Relaxed structures from a DFT study of Br on Sb's site in AlSb (F-43m)

They can include metastable forms and reference structures, such as a clean host or a free molecule. Learned potentials proposed many of the starting structures, and made any amorphous part.

A periodic cell (Al27BrSb26), relaxed in HSE06:
54
Lattice="9.2372 0 -9.2372 0 9.2372 -9.2372 9.2372 9.2372 0" pbc="T T T"
Br 10.775 9.786 -16.957
Sb 13.8 13.931 -16.874
Sb 16.827 16.832 -16.885
Al 6.234 9.347 -15.355
Al 15.339 12.328 -15.407
Sb 7.906 10.99 -14.082
Sb 13.78 10.749 -13.908
Sb 10.823 13.919 -13.9
Sb 10.7 7.594 -13.773
Sb 16.869 13.831 -13.815
Sb 13.894 17.11 -13.78
Al 9.174 9.342 -12.411
Al 9.224 3.087 -12.287
Al 6.128 6.207 -12.309
Al 15.366 9.231 -12.322
Al 6.131 12.219 -12.316
Al 12.281 12.322 -12.345
Al 3.07 9.334 -12.206
Sb 10.781 16.805 -10.871
Sb 13.825 7.705 -10.778
Sb 7.597 7.872 -10.835
Sb 10.752 10.787 -10.798
Sb 7.645 13.819 -10.795
Sb 13.868 13.823 -10.807
Sb 10.685 4.695 -10.747
Sb 16.96 10.743 -10.735
Sb 4.364 10.98 -10.54
Al 9.081 18.116 -9.37
Al 9.134 6.322 -9.315
Al 6.166 3.075 -9.226
Al 6.025 9.332 -9.247
Al 12.291 9.262 -9.238
Al 9.199 12.303 -9.248
Al 12.297 15.312 -9.249
Al 11.796 3.34 -8.744
Sb 7.718 4.678 -7.768
Sb 4.682 7.562 -7.733
Sb 10.751 7.734 -7.698
Sb 7.646 10.789 -7.694
Sb 13.851 10.785 -7.696
Sb 10.749 13.813 -7.692
Al 9.806 3.377 -6.75
Al 9.208 9.26 -6.158
Al 6.19 6.08 -6.126
Al 12.373 6.325 -6.082
Al 12.299 12.297 -6.142
Al 9.197 15.318 -6.143
Al 3.191 8.873 -6.024
Sb 4.61 4.579 -4.594
Sb 7.673 7.7 -4.622
Sb 10.744 10.781 -4.592
Al 9.177 6.081 -3.139
Al 3.076 6.105 -3.039
Al 6.09 6.11 -0.027

A periodic cell (Al27BrSb26), relaxed in DD-RSH-CAM:
54
Lattice="9.2372 0 -9.2372 0 9.2372 -9.2372 9.2372 9.2372 0" pbc="T T T"
Br 10.776 9.787 -16.959
Sb 13.798 13.931 -16.875
Sb 16.826 16.831 -16.885
Al 6.235 9.348 -15.356
Al 15.338 12.328 -15.407
Sb 7.91 10.994 -14.085
Sb 13.778 10.75 -13.91
Sb 10.823 13.919 -13.902
Sb 10.699 7.593 -13.773
Sb 16.869 13.831 -13.814
Sb 13.897 17.114 -13.778
Al 9.175 9.343 -12.413
Al 9.224 3.087 -12.286
Al 6.128 6.206 -12.309
Al 15.366 9.233 -12.322
Al 6.131 12.221 -12.316
Al 12.28 12.322 -12.345
Al 3.068 9.335 -12.205
Sb 10.781 16.803 -10.871
Sb 13.825 7.707 -10.779
Sb 7.595 7.875 -10.838
Sb 10.753 10.787 -10.798
Sb 7.646 13.819 -10.794
Sb 13.868 13.823 -10.807
Sb 10.685 4.695 -10.745
Sb 16.961 10.743 -10.733
Sb 4.362 10.982 -10.538
Al 9.084 18.117 -9.367
Al 9.132 6.324 -9.316
Al 6.167 3.076 -9.225
Al 6.024 9.332 -9.246
Al 12.29 9.261 -9.237
Al 9.2 12.302 -9.247
Al 12.297 15.311 -9.249
Al 11.796 3.333 -8.744
Sb 7.72 4.678 -7.767
Sb 4.682 7.561 -7.734
Sb 10.75 7.733 -7.698
Sb 7.647 10.789 -7.693
Sb 13.851 10.784 -7.697
Sb 10.749 13.813 -7.692
Al 9.805 3.367 -6.749
Al 9.208 9.259 -6.159
Al 6.191 6.079 -6.124
Al 12.374 6.327 -6.08
Al 12.299 12.296 -6.143
Al 9.197 15.317 -6.143
Al 3.187 8.874 -6.028
Sb 4.609 4.579 -4.595
Sb 7.672 7.702 -4.622
Sb 10.743 10.781 -4.593
Al 9.176 6.081 -3.141
Al 3.077 6.104 -3.038
Al 6.089 6.11 -0.028
